Al3 In4 P7 (space group No. 160)
functional: HSE06 hybrid DFT
calculated maximum gap around the Fermi energy: 1.809 eV
calculated occupied-unoccupied gap: 1.809 eV

O4 W1 Zn1 (space group No. 13), As replacing O (AsO) (2-fold site), 1 in 16
functional: CAM-B3LYP
remark: doubtful: it relaxed to a cell whose proportions differ from the given one's by over 8%
calculated maximum gap around the Fermi energy: 4.836 eV
calculated occupied-unoccupied gap: 4.836 eV
net spin magnetisation per cell: 1 Bohr magnetons
max. atomic spin moment m_s: 0.387 Bohr magnetons

CuAlTe2 (space group I-42d), Pt substituting for Al, 1 in 10
functional: r2SCAN+rVV10
calculated maximum gap around the Fermi energy: 1.210 eV
calculated occupied-unoccupied gap: 0.000 eV
expt.: undoped CuAlTe2 (I-42d): band gap 2.06 eV (approximate)

wurtzite MgTe (space group P63mc), Ti substituting for Mg, 1 in 24
functional: HSE06 hybrid DFT
remark: doubtful
calculated maximum gap around the Fermi energy: 2.400 eV
expt.: undoped MgTe (β, wurtzite, P63mc): band gap 3.49 eV (direct)

2H delafossite AgAlO2, W replacing Al (WAl), 1 in 8
functional: DD-RSH-CAM
calculated maximum gap around the Fermi energy: 2.050 eV
calculated occupied-unoccupied gap: 0.388 eV
net spin magnetisation per cell: 3 Bohr magnetons
max. atomic spin moment m_s: 1.474 Bohr magnetons
expt.: undoped AgAlO2 (Pna21): band gap 2.8 eV (powder)

Ba1 O12 Sc2 Se4 (space group No. 2), neutral interstitial Se (Se_i), 38-atom cell
functional: B3PW91
calculated maximum gap around the Fermi energy: 3.907 eV
calculated occupied-unoccupied gap: 3.907 eV

MgBe2Zn2S5 (space group R3m), Ga substituting for Zn (site 2 of 2), 1 in 6
functional: DD-r2SCANH
remark: doubtful: the run may have ended in a false, metastable or unconverged electronic or spin state
calculated maximum gap around the Fermi energy: 2.959 eV
calculated occupied-unoccupied gap: 0.000 eV
net spin magnetisation per cell: 0.500 Bohr magnetons
max. atomic spin moment m_s: 0.164 Bohr magnetons

chalcopyrite AgInS2 (space group No. 122), W replacing In (WIn), 1 in 8
functional: r2SCANh
remark: doubtful: the moment doesn't fit the electron count, so bands are partly filled on this k-mesh
calculated maximum gap around the Fermi energy: 0.749 eV
calculated occupied-unoccupied gap: 0.000 eV
net spin magnetisation per cell: 1.25 Bohr magnetons
max. atomic spin moment m_s: 0.853 Bohr magnetons
expt.: undoped AgInS2 (chalcopyrite, I-42d): band gap 1.9 eV